DFT results

compound & symmetry & case & functional & remark & result & expt. \\
\hline
CaF2-type CoSi2 & - & biaxially strained by +1.2% in the (001) plane & GFN1-xTB (tight binding) & - & frequency of the lowest Γ-point optical mode (negative values denote imaginary frequencies) 287.8 1/cm & - \\
ZrHf3O8 & C2/m & - & DFT-PBE & - & crystallographic density Dx 7.260 g/cm3; average nearest-neighbor distance 2.075 Å; lattice parameter a 8.049 Å; unit-cell edge length b 8.049 Å; cell parameter along the c axis 11.39 Å; angle β between the conventional lattice vectors a and c 110.7 ° & - \\
TeMoN2Br2 & P-6m2 & - & WC & doubtful & magnetization M 0.00 μB/atom & - \\
SnMgN2 & P3m1 & - & PET-OMat-S (machine-learned potential) & - & C44 50.10 GPa; Poisson's ratio νH in the Hill approximation 0.273; longitudinal wave velocity of the polycrystalline aggregate 6.228 km/s; transverse wave speed cT in a polycrystalline solid 3.482 km/s; Debye temperature from elastic constants 473.7 K & - \\
Ti3HfSi2Ge2 & Pm & uniaxial strain ∥ [100]: -1% & DFT-PBEsol & - & lattice parameter a 5.050 Å; unit-cell edge length b 3.714 Å; cell parameter along the c axis 6.665 Å; crystallographic density Dx 6.954 g/cm3; average nearest-neighbor distance 2.533 Å; shortest Ti nearest-neighbour distance 2.541 Å & - \\
WC-type HfS & - & - & DFT-PBEsol & - & shear modulus (VRH average) 103.1 GPa; VRH-averaged elastic modulus E 256.9 GPa; C11 254.7 GPa; C12 105.5 GPa; C13 123.4 GPa; C33 313.0 GPa & - \\
TaCuO3 & R-3c & - & PBE+U & - & electron band mass 0.58 m₀ & - \\
Cd7Al & P4/mmm & - & DFT (r2SCAN) & - & cell volume per atom 21.3 Å^3/atom & - \\
TiLi4O4 & Cmcm & uniaxial strain ∥ [001]: -0.5% & rigid-ion Morse (force field) & - & strain energy 0.104 meV atom⁻¹; uniaxial stress σ (positive in tension) -0.654 GPa & - \\
α-quartz GeO2 & P3221 & - & DFT (r2SCAN) & - & cell volume per atom 13.6 Å^3/atom & volume = 13.54 Å³/atom (298 K, diffraction) \\
Al4Bi2O9 & Pbam & biaxially strained by +1% in the (001) plane & PBE+D3(BJ) & - & calculated Eg (direct) 2.769 eV & - \\
GaF3 & R-3c & on the lattice of AlF3 & DFT-PBE & - & average nearest-neighbor distance 1.906 Å; mean distance between the gallium site and the 6 closest atoms 1.906 Å & - \\
Mg2Pb2Li2O5 & P-3m1 & - & DFT-PBE & doubtful & electron band mass 0.48 m₀ & - \\
Al5In2As5Sb2 & R3m & +2% biaxial strain in (0001), no Poisson relaxation & PET-OMat-S (machine-learned potential) & - & strain energy 8.593 meV atom⁻¹; direction-averaged in-plane stress σip (positive for tension) 2.416 GPa & - \\
Ga2AsSb & Pmm2 & +1% biaxial strain in the (001) plane & DFT-PBE & - & strain energy 1.398 meV atom⁻¹; direction-averaged in-plane stress σip (positive for tension) 0.866 GPa & - \\
Hg2SSe & P63mc & - & DFT-PBEsol & - & lattice parameter a 4.251 Å; cell parameter along the c axis 13.93 Å; crystallographic density Dx 7.805 g/cm3; average nearest-neighbor distance 2.578 Å & - \\
GaAuLi2 & F-43m & at 15 GPa & WC & - & density of states within about 0.2 eV of the Fermi energy 0.263 states/eV per atom; mean Fermi speed 11.12 10⁵ m/s & - \\
TiCdP2 & R3m & - & DFT-PBEsol & - & cell volume per atom 22.8 Å^3/atom & - \\
AuRbO2 & Cmcm & +2.4% biaxial strain in (001), no Poisson relaxation & DFT-PBEsol & - & average nearest-neighbor distance 2.222 Å; shortest Rb nearest-neighbour distance 2.856 Å; longest center-to-vertex distance in the Rb coordination polyhedron 3.050 Å & - \\
WC-type MoN & P-6m2 & uniaxial strain ∥ [1-100]: +2% & DFT (LDA) & - & cell volume per atom 9.9 Å^3/atom & unstrained MoN (P63mc): volume = 10.01 Å³/atom (diffraction) \\
In6NP5 & C222 & - & DFT-PBEsol & - & ΔEf -0.14 eV atom⁻¹ & - \\
PtPdGeSi & Pm & biaxially strained by +2% in the (001) plane & DFT-PBEsol & - & longest center-to-vertex distance in the Pt coordination polyhedron 2.991 Å; out-of-plane strain ε⊥ for the (001) orientation -2.076 % & - \\
Cd3ZnBe2S6 & P1 & - & SevenNet-0+D3(BJ) (machine-learned potential) & - & frequency of the lowest Γ-point optical mode (negative values denote imaginary frequencies) 51.90 1/cm & - \\
ZrSiO4 & P21/c & - & DFT (r2SCAN) & - & crystallographic density Dx 5.050 g/cm3; average nearest-neighbor distance 1.821 Å; lattice parameter a 5.299 Å; unit-cell edge length b 4.580 Å; cell parameter along the c axis 5.280 Å; angle β between the conventional lattice vectors a and c 109.8 ° & ZrSiO4 (phase not stated): density = 4.68 g/cm³ \\